compound; symmetry; theory; V/N [Å^3/atom]; experiment
intermetallic MgZr8; C2/m; r2SCAN meta-GGA; 23.2; -
intermetallic NdCdGa; P63mc; r2SCAN meta-GGA; 24.1; -
thallium vanadium sulfide; I-43m; r2SCAN meta-GGA; 27.3; volume 26.41 Å³/atom (diffraction)
intermetallic YFe5Ga7; Imm2; r2SCAN meta-GGA; 14.6; -
Sn3Te2Se; Pnma; r²SCAN+rVV10; 30.6; -
Sc3P2Te; P63/mmc; r2SCAN meta-GGA; 20.8; -
magnesium dititanate; C2/c; r²SCAN+U; 10.6; MgTi2O5 (Cmcm): volume 11.37 Å³/atom (diffraction)
MgTeO4; P2/c; HSE06 hybrid DFT; 11.0; -